Calculated properties

Compound & Space group & Case & Theory & Remark & Result & expt. \\
\hline
ZrTa3C4 & #139 & - & r²SCAN & - & formation energy -0.83 eV/atom & - \\
Al2NP & #26 & - & PET-OMat-S (machine-learned potential) & - & formation energy -0.86 eV/atom & - \\
Na2AuCuSe2 & #12 & - & r2SCAN+D3(BJ)-ATM & - & hole effective mass (harmonic mean over directions) 0.799 m0 & - \\
ZrTa2Rh9 & #164 & - & PET-OMat-S (machine-learned potential) & - & formation energy -0.64 eV/atom & - \\
CaCrMnP2 & I-4m2 & - & LDA & - & average DOS within approximately ±0.2 eV of the Fermi level 0.786 states/eV per atom; spin polarization P close to the Fermi level -3.30 %; maximum local spin moment 1.277 Bohr magnetons & - \\
CdPt2Si2 & C2/m & on the lattice of MgPt2Si2 & HSE & - & theoretical band gap Eg 0.00 eV & - \\
Zn2GeSiAs4 & I-4 & - & HSE & - & hole effective mass (harmonic mean over directions) 0.184 m0 & - \\
BaPdCdGa & #160 & +2% uniaxial strain along [0001] & r²SCAN & - & average lateral strain -0.581 % & - \\
YInO3 & #8 & - & r²SCAN & - & formation energy -2.79 eV/atom & - \\
V4WAl & #123 & - & HISS & - & volume per atom 13.7 Å³/atom & - \\
Y3Co2Ga & #123 & -2.25% biaxial strain in the (001) plane & HSE & - & magnetic moment per atom 0.23 μB/atom & - \\
La2AuO2 & #139 & - & MACE-MPA-0 (machine-learned potential) & - & formation energy -2.72 eV/atom & - \\
TiSiC2 & #160 & - & PET-OMat-S (machine-learned potential) & - & elastic modulus C44 31.16 GPa; VRH Poisson's ratio 0.327 & - \\
SrAu2AgZn2 & P-3m1 & - & r²SCAN & - & formation energy -0.45 eV/atom & - \\
Ti4C2SbAs & #187 & - & GGA-PBEsol & - & elastic modulus C33 294.2 GPa; elastic modulus C44 126.9 GPa; VRH Poisson's ratio 0.262; vL (polycrystal) 6.821 km s⁻¹; polycrystalline transverse sound velocity 3.875 km s⁻¹; Debye temperature from elastic wave velocities 535.8 K & - \\
Pt7Ni & #225 & +2% biaxial strain in the (001) plane, other dimensions held & r²SCAN & - & average DOS within approximately ±0.2 eV of the Fermi level 1.383 states/eV per atom; spin polarization P close to the Fermi level -36.12 %; maximum local spin moment 1.168 Bohr magnetons; elastic strain energy 19.04 meV/atom; average in-plane stress (tensile positive) 9.834 GPa & - \\
ilmenite-type NaNbO3 & #148 & - & HSE & - & theoretical band gap Eg 5.67 eV & NaNbO3 (perovskite, Pbcm): band gap 3.3 eV \\
stannite Cu2ZnSiTe4 & - & -2.4% biaxial strain in the (100) plane & PET-OMat-S+D3(BJ) (machine-learned potential) & - & lowest q = 0 optical phonon frequency ν_opt (minus sign if imaginary) 41.09 cm-1 & - \\
TiMo5Ge2 & #115 & - & r²SCAN & - & room-temperature resistivity 27.3 uOhm cm & - \\
Sr4Ir4AlCdSi2 & I4mm & - & PET-OMat-S (machine-learned potential) & - & G_Hill 32.18 GPa; E_Hill 77.07 GPa; elastic modulus C11 138.0 GPa; elastic modulus C12 26.96 GPa; elastic modulus C13 16.27 GPa; elastic modulus C33 44.58 GPa & - \\
Sc4As3S & #65 & - & r²SCAN & - & lowest q = 0 optical phonon frequency ν_opt (minus sign if imaginary) 116.9 cm-1 & - \\
LiLuSeTe & #156 & - & GGA-PBEsol & without LO-TO splitting & ω_max(Γ) 355 cm-1 & - \\
YAuZnAl2 & #107 & - & PET-MAD-S 1.6 (machine-learned potential) & - & compression modulus 92 GPa & - \\
Al2BAs3 & #156 & +1% uniaxial strain along [0001] & HSEsol & - & theoretical min. direct gap 1.185 eV & - \\
MgHg2ZnTe4 & #25 & - & PET-MAD-S 1.6 (machine-learned potential) & - & volume per atom 33.2 Å³/atom & - \\
TiTaAu & #129 & - & LDA & - & volume per atom 16.4 Å³/atom & - \\
VWIrNi & Pmmm & - & WC & - & average DOS within approximately ±0.2 eV of the Fermi level 0.599 states/eV per atom; mean Fermi speed 4.650 10⁵ m/s & - \\
Nb3CrMo4 & #123 & on the lattice of Nb3TiMo4 & r²SCAN & - & mean NN distance 2.755 Å; average distance from the Cr site to its 8 nearest neighbors 2.700 Å & - \\
Bi3Sb2S & #164 & - & HSE & doubtful: it includes the strain energy of another functional's geometry & formation energy 0.03 eV/atom & - \\
PtI2Br2 & #10 & - & optB88-vdW & - & volume per atom 30.1 Å³/atom & - \\
WSTe & #164 & +2.4% biaxial strain in the (0001) plane & r2SCAN+rVV10 & - & elastic strain energy 16.16 meV/atom; average in-plane stress (tensile positive) 4.840 GPa & - \\
SiP & R-3m & -1% biaxial strain in the (0001) plane & HSE06+D3(BJ) & - & theoretical band gap Eg 1.08 eV & unstrained SiP (Cmc21): band gap 1.71 eV \\